{"formula": "chalcopyrite GaAgS2", "case": "(110) surface, 8.2 Å thin film", "xc": "PBE0@PBE", "IP [eV]": 7.2}
{"formula": "TaScO4", "sg": "P-1", "case": "(010) surface, 5.1 Å thin film", "xc": "DFT-PBEsol", "γ_surf [J/m2]": 1.9}
{"formula": "Ge5Si", "sg": "Cm", "case": "neutral V_Ge (next to 4 Ge), (001) biaxial strain ε = +1%, 30-atom cell, Si-rich limit", "xc": "PET-OMAD-S (machine-learned potential)", "formation energy E_f [eV]": 2.5}
{"formula": "LaYTa2O8", "sg": "P2", "xc": "DFT-PBEsol", "harmonic mean of the directional hole effective masses [m₀]": 2.071}
{"formula": "HfGe2", "sg": "Cmcm", "xc": "DFT-PBEsol", "D(E) averaged from about 0.4 eV below to about 0.4 eV above E_F [states/eV per atom]": 0.281}
{"formula": "Nb3ZrB8", "sg": "P6/mmm", "case": "neutral B_i, 24-atom host supercell", "xc": "DFT (r2SCAN)", "largest host-atom relaxation distance [Å]": 0.274}
{"formula": "AlBP2", "sg": "P3m1", "case": "(11-20) surface, 7.0 Å film", "xc": "DFT-PBE", "remark": "doubtful: it includes the strain energy of another functional's geometry", "γ_surf [J/m2]": 0.5}
{"formula": "Bi2ZrSr", "sg": "R-3m", "case": "(11-20) surface, 6.5 Å thin film", "xc": "optB88-vdW", "remark": "doubtful: it includes the strain energy of another functional's geometry", "γ_surf [J/m2]": 0.8}
{"formula": "K", "sg": "Im-3m", "case": "(001) surface, 13.0 Å thin film", "xc": "WC", "D(E) averaged from about 0.2 eV below to about 0.2 eV above E_F [states/eV per atom]": 0.806}
{"formula": "PdSeS", "sg": "P21/c", "case": "(001) surface, 8.7 Å thin film", "xc": "DFT-PBEsol", "work function [eV]": 4.8}
{"formula": "Ca2SrF6", "sg": "Immm", "case": "(110) surface, 9.8 Å thin film", "xc": "PBE+D3(BJ)", "IP [eV]": 7.8}
{"formula": "Ge3Si5", "sg": "Amm2", "case": "neutral V_Si (next to 4 Ge), 32-atom host supercell", "xc": "DFT (r2SCAN)", "avg. 1NN radial relaxation around the defect (+ outward, − inward) [Å]": -0.173, "largest host-atom relaxation distance [Å]": 0.209}
{"formula": "bridgmanite (MgSiO3)", "sg": "Pnma", "case": "(001) surface, 4.7 Å film", "measured": "bulk MgSiO3 (enstatite, Pbca): band gap 8.8 eV (300 K, normal-incidence specular reflectance)", "xc": "DFT (LDA)", "theoretical E_g (direct) [eV]": 3.559}
{"formula": "MoNbTi2N4", "sg": "P-3m1", "case": "neutral V_Mo, 32-atom host supercell", "xc": "DFT (r2SCAN)", "avg. 1NN radial relaxation around the defect (+ outward, − inward) [Å]": 0.057, "largest host-atom relaxation distance [Å]": 0.195}
{"formula": "Tc2NbTa", "case": "(110) slab, around 9 Å in thickness", "xc": "DFT-PBE", "a [Å]": 4.503, "cell parameter along the b axis [Å]": 6.368, "mean nearest-neighbour (NN) spacing [Å]": 2.676, "thickness between the outermost atoms [Å]": 6.706}
{"formula": "FeNi2", "sg": "I4/mmm", "xc": "EAM (force field)", "remark": "without LO-TO splitting", "highest phonon wavenumber at q = 0 (without LO–TO splitting) [cm-1]": 431}
{"formula": "Tl3Cl2I", "sg": "P-6m2", "case": "(11-20) surface, 4.6 Å film", "xc": "DFT (LDA)", "electron affinity χ [eV]": 3.0}
{"formula": "Bi2SSeTe", "sg": "R3m", "case": "isolated sheet, layer count 1", "xc": "PBE+D3(BJ)", "heat of formation [eV/atom]": -0.2}
{"formula": "Ru2NbTi", "sg": "Fm-3m", "case": "(110) surface, 8.7 Å thin film", "xc": "DFT-PBEsol", "γ_surf [J/m2]": 2.4}
{"formula": "cubic Ag2O", "sg": "Pn-3m", "case": "(111) surface, 11.1 Å thin film", "measured": "Ag2O (Pn-3m): band gap 1.46 eV (p-type)", "xc": "revTPSS", "theoretical E_g (direct) [eV]": 0.371}
{"formula": "ZrO2", "sg": "P42/nmc", "case": "(100) surface, 3.6 Å film", "measured": "ZrO2 (tetragonal, P42/nmc): smallest direct gap 5.87 eV (film, nanostructure, 5 nm layers in Al2O3 nanolaminate, Al2O3 absorption subtracted, optical transmission and reflection)", "xc": "PBE0@PBE", "theoretical E_g (direct) [eV]": 6.325}
{"formula": "Hf4S3TeSe4", "case": "sheet", "xc": "DFT-PBEsol", "remark": "doubtful: it includes the strain energy of another functional's geometry", "alloy formation energy referenced to the corresponding Hf4S3Se5 and Hf4S3Te5 sheets [meV/atom]": 2.387}
{"formula": "cubic perovskite CsCaF3", "sg": "Pm-3m", "xc": "PW91", "cell volume per atom [A^3/atom]": 19}
{"formula": "zinc-blende ZnSe", "sg": "F-43m", "case": "(110) surface, 4.0 Å film", "measured": "electron affinity 4.12 eV ((110) face, photoemission ionisation energy minus band gap)", "xc": "DFT-PBE", "electron affinity χ [eV]": 3.3}
{"formula": "Ge2SSe", "sg": "Pmc21", "case": "isolated sheet, 2-layer stack", "xc": "HSE06@PBE", "remark": "doubtful", "electron affinity χ [eV]": 3.2}
{"formula": "GaAl2N3", "sg": "P3m1", "case": "neutral Ga-on-Al antisite (site 1 of 2), 24-atom cell", "measured": "GaAl2N3 (alloy, P63mc): band gap 4.87 eV (film, optical transmittance and reflectance)", "xc": "DFT (LDA)", "theoretical widest gap in the density of states around E_F [eV]": 2.958, "theoretical energy gap between occupied and unoccupied states [eV]": 2.958}
{"formula": "NiAs-type BiRh", "xc": "DFT-PBE", "D(E) averaged from about 0.2 eV below to about 0.2 eV above E_F [states/eV per atom]": 0.658, "Fermi-surface average of v_F [10⁵ m/s]": 5.984}
{"formula": "Ge3Si4", "sg": "Cm", "case": "P_Si (site 3 of 8), x_P = 6.25%", "xc": "DFT-PBEsol", "theoretical widest gap in the density of states around E_F [eV]": 0.477, "theoretical energy gap between occupied and unoccupied states [eV]": 0.000}
{"formula": "LiCsTeO4", "sg": "I-4", "case": "(100) surface, 15.1 Å thin film", "xc": "DFT-PBE", "IP [eV]": 6.7}
{"formula": "RhRu3", "sg": "P-6m2", "case": "neutral Ru_Rh, 36-atom host supercell", "xc": "DFT (LDA)", "D(E) averaged from about 0.4 eV below to about 0.4 eV above E_F [states/eV per atom]": 0.878}
{"formula": "YLa3O6", "sg": "Cm", "case": "neutral Y_La (site 2 of 3), 30-atom host supercell", "xc": "hybrid DFT (HSE06)", "theoretical widest gap in the density of states around E_F [eV]": 5.374, "theoretical energy gap between occupied and unoccupied states [eV]": 5.374}
{"formula": "Sn2NaAs2", "sg": "R-3m", "case": "(11-20) surface, 4.1 Å thin film", "xc": "r2SCAN+SOC", "remark": "doubtful: it includes the strain energy of another functional's geometry", "γ_surf [J/m2]": 0.5}